Comparing methods with experiment: band gap

LaI3 (Cmcm): calculated: vdW-DF3-opt2 1.79 eV; TASK 2.89 eV; HSE06+D3 2.42 eV; rVV10 1.72 eV; hybrid DFT (HSE06) 2.65 eV; DFT (r2SCAN) 2.36 eV; DFT (PBEsol) 1.77 eV; DFT (LDA) 1.75 eV | lab: 3.3 eV
CsBiS2 (P21/c): calculated: DFT (r2SCAN) 2.17 eV; hybrid DFT (HSE06) 2.65 eV | lab: 1.43 eV (β, CsSbS2 type)
Cr2O3 (R-3c): calculated: G0W0 from r2SCAN+U with spin-orbit coupling, on the r2SCAN+U structure 3.89 eV; HSE06, on the r2SCAN+U structure 4.52 eV; HISS, on the r2SCAN+U structure 5.81 eV; DFT (r2SCAN) 2.58 eV; PBE0 5.34 eV; DFT (PBEsol) 1.38 eV; PBEsol with ACBN0's U's, on the r2SCAN+U structure 2.48 eV; DFT (PBE) 1.60 eV | lab: 3.4 eV
EuPdIn (Pnma): calculated: DFT (r2SCAN) 0.00 eV; DFT (PBE) 0.00 eV | lab: 0 eV (metallic, no gap)